First-principles data

At the HSE06 level, SnTi₃ (space group Pm-3m) shows an enthalpy of formation of -0.28 eV atom⁻¹.
According to rVV10, carbon dioxide (space group Fm-3m) (under 6 GPa pressure) has a calculated energy band gap of 0.00 eV.
According to PET-OMAD-S (machine-learned potential), Li₃Pd₂PtSi₃Y₃ (space group Imm2) (remark: without LO-TO splitting) has a maximum zone-center phonon frequency (no LO-TO splitting) of 374 cm⁻¹.
According to PBEsol, beta-MnNi (uniaxial [001] strain of -1%) has a density of states within about 0.2 eV of the Fermi energy of 0.772 states/eV per atom, a Fermi velocity averaged over the Fermi surface of 3.305 10⁵ m/s, a spin polarization near E_F of -64.71 %, a largest single-site spin moment (m_max) of 3.420 Bohr magnetons, a strain-induced change in total energy of -0.197 meV/atom and a longitudinal stress in uniaxial tension (+) or compression (−) of 0.100 GPa.
According to PBEsol, AlBaFTe₂ (space group P4/mmm) (with the lattice vectors of BaScTe₂F) has a bulk modulus K of 37 GPa.
At the v2-sregTM level, N₄Zr₅ (space group R-3m) shows a density of states within about 0.2 eV of the Fermi energy of 0.498 states/eV per atom.
According to SevenNet-l3i5 (machine-learned potential), YRu (space group Pm-3m) (-1.5% uniaxial strain along [111]) has a strain-induced change in total energy of 0.639 meV/atom and a longitudinal stress in uniaxial tension (+) or compression (−) of -0.681 GPa.
At the HSE06 level, BiCdSbZn₂ (space group P-3m1) ((0001) plane strained biaxially by -1%) shows a calculated energy band gap of 0.00 eV.
At the SCAN+rVV10 level, Hf6VSb2 (space group P-62m) (+1.8% shear strain between [1-100] and [0001]) shows a density of states within about 0.2 eV of the Fermi energy of 0.758 states/eV per atom.
According to QSGW, rock-salt YN (space group Fm-3m) has a calculated smallest valence-to-conduction band gap at the same k-point of 1.858 eV. When it is measured, the smallest direct gap is 1.45 eV (powder, optical absorption edge).
According to PBEsol, Pd₄Zn₅ (space group I4/mmm) has a density of states within about 0.2 eV of the Fermi energy of 0.353 states/eV per atom.
According to PBEsol, CdGa2GeAs4 (space group I-42m) has an atomic volume of 24.0 Å³/atom.
According to vdW-DF-C09, S₂Se₂SnZr (space group P-4) ((110) plane strained biaxially by +0.8%) has an atomic volume of 27.7 Å³/atom.
According to r2SCAN, NiRu₉ (space group P-6m2) ((0001) plane strained biaxially by -3.6%) has a strain perpendicular to the (0001) plane of 2.145 %.
According to PBEsol, LiRhSbY (space group F-43m) has a calculated smallest valence-to-conduction band gap at the same k-point of 1.170 eV.
According to r2SCAN, Ag₄Co₃Cu (space group P2/m) has a total magnetic moment per atom of 0.72 μ_B/atom.
At the vdW-DF-C09 level, Ir₂Rh₂Y₃Zr (space group P4mm) shows a density of states within about 0.2 eV of the Fermi energy of 0.507 states/eV per atom.
According to LDA, PtS₆SnW (space group P3m1) has a density of states within about 0.2 eV of the Fermi energy of 0.177 states/eV per atom.
According to r2SCAN, NTiW (space group P4/nmm) has a crystallographic density D_x of 11.39 g/cm³, an average nearest-neighbor distance ⟨d_NN⟩ of 2.058 Å, a lattice constant a of 3.085 Å, a c-axis length of 7.526 Å and a mean first-shell distance at the W site of 2.074 Å.
At the PBEsol level, K₂NaO₉Ta₃ (space group P-3m1) (remark: doubtful) shows a directionally averaged hole effective mass (harmonic mean) of 1.500 m_e.
At the HSE06 level, BaHfO₈Sb₂ (space group C2/m) ((001) plane strained biaxially by -0.75%) shows a calculated energy band gap of 4.38 eV.
At the LAK level, Ni2In-type dicobalt germanide shows a density of states within about 0.2 eV of the Fermi energy of 0.823 states/eV per atom.
According to PET-OMat-S (machine-learned potential), α-manganese sulfate (under biaxial strain of -3.6% in the (001) plane, other dimensions fixed) has a lowest optical-branch frequency at the BZ center (negative for an imaginary mode) of 20.86 cm⁻¹.
According to r2SCAN, Cl₆CsTaTl (space group P3m1) ((0001) plane strained biaxially by -1.5%) has a strain perpendicular to the (0001) plane of 0.867 %.
At the r2SCAN level, Ga₇Y₃ (space group Cmmm) shows an atomic volume of 20.1 Å³/atom.
At the HSE06+D3(BJ) level, tantalum diselenide (space group R-3m) (with the lattice vectors of TaS₂) shows a calculated energy band gap of 0.00 eV. Experiment gives unstrained TaSe2 (P63/mmc) a band gap of 0 eV (a metal, no gap).
At the AK13 level, Al₃As₃InP (space group Pmm2) (uniaxial [001] strain of -0.8%) shows a calculated smallest valence-to-conduction band gap at the same k-point of 2.478 eV.
According to PBEsol, CaRhCoP2 (space group I-4m2) has a lowest optical-branch frequency at the BZ center (negative for an imaginary mode) of 139.3 cm⁻¹.
At the HSE06 level, Li2Si3O7 (space group Pbcm) shows a largest O–ligand distance in the first coordination shell of 1.657 Å.
According to LDA, HfTiS2Se2 (space group P-3m1) (+1% biaxial strain in the (0001) plane) has a density of states within about 0.2 eV of the Fermi energy of 0.252 states/eV per atom.
At the PBEsol level, gamma''-NbNi3 (space group I4/mmm) (+0.75% biaxial strain in the (001) plane) shows a density of states within about 0.2 eV of the Fermi energy of 0.424 states/eV per atom, a Fermi velocity averaged over the Fermi surface of 3.993 10⁵ m/s, a strain-induced change in total energy of 1.228 meV/atom and an average in-plane normal stress (+ tensile, − compressive) of 2.438 GPa.
According to HSEsol, Co2As (space group I4/mmm) has a bulk modulus K of 232 GPa.